Simulation summary

Within SevenNet-0 (machine-learned potential), Nb1 Si4 Ti1 (Amm2, orthorhombic) is found to have a volume of 14.8 Å³ per atom.

lithium calcium aluminum fluoride (P312, trigonal) was studied in GGA-PBEsol, where its volume equals 11.6 Å³ per atom. In experiments on LiCaAlF6 (P-31c), the volume is 11.63 Å³/atom (diffraction).

Within PET-OMat-S (machine-learned potential), Ru9 Ta1 W2 (P-3m1, trigonal) is found to have a volume of 14.5 Å³ per atom.

Within r2SCAN meta-GGA, Hf4 Ir1 Si8 Ti2 Zr1 (Pm, monoclinic) is found to have a volume of 16.0 Å³ per atom.